First-principles data

hybrid DFT (HSE06) gives InVF$_{3}$ (#221) ((111) biaxial strain, ε = -1%) a mean atomic volume of 14.8 Å^3/atom.
DFT (r2SCAN) predicts that Ni$_{2}$Co$_{2}$PdPt (#44) has a mean atomic volume of 12.3 Å^3/atom.
SevenNet-0 (machine-learned potential) gives Co$_{2}$CeP$_{2}$ (#139) a mean atomic volume of 14.4 Å^3/atom.
rMS-RPBEl gives AlLuO$_{3}$ (#167) a mean atomic volume of 10.1 Å^3/atom.
MACE-MPA-0 (machine-learned potential) gives SnBa$_{2}$Ge (#38) ((001) biaxial strain, ε = +2.25%) a mean atomic volume of 37.8 Å^3/atom.
HISS predicts that CaSe$_{2}$ (#63) has a mean atomic volume of 27.0 Å^3/atom.
DFT (r2SCAN) gives Ti3Cu4 (I4/mmm) (-1% uniaxial strain along [001]) a mean atomic volume of 13.7 Å^3/atom. When unstrained Ti3Cu4 (I4/mmm) is measured, the volume is 13.86 Å³/atom (diffraction).
MACE-MPA-0 (machine-learned potential) gives Au$_{2}$RbCs$_{3}$Sb$_{2}$ (#6) a mean atomic volume of 42.2 Å^3/atom.